DFT results

| Crystal | Symmetry | System | Method | Remark | Result | observed |
|---|---|---|---|---|---|---|
| hexagonal WC | - | +0.75% biaxial strain parallel to (11-20) | MS-PBEl | - | cell volume per atom 10.5 Å³ per atom | unstrained WC (P-6m2): volume = 10.38 Å³/atom (diffraction) |
| Pt3Mn4 | R3 | - | AM05 | not the ground state; doubtful: it includes the strain energy of another functional's geometry | E_form 0.01 eV per atom | - |
| La4AgZn2Al intermetallic | C2/m, monoclinic | chemically ordered, R-3m | HSE | - | D(E) averaged from about 0.4 eV below to about 0.4 eV above E_F 0.743 states/eV per atom | - |
| In2Ga3N3Sb2 | R3m, rhombohedral | - | PET-OMAD-S (machine-learned potential) | - | E_form -0.08 eV per atom | - |
| ScZrNO2 | I2_12_12_1, orthorhombic | - | MACE-MPA-0 (machine-learned potential) | without LO-TO splitting | highest optical phonon frequency at Γ 780 cm^-1 | - |
| C4H8N2O2Se | P-1, triclinic | +0.5% biaxial strain parallel to (010) | DD-r2SCANH | - | computed electronic band gap 4.89 eV | - |
| MgV2ZrO6 | R3 | spins alternating (0001) planes | GGA-PBEsol | - | cell volume per atom 10.4 Å³ per atom | - |
| rock-salt RbF | - | - | GGA-PBEsol | - | electron effective mass 0.47 m0 | - |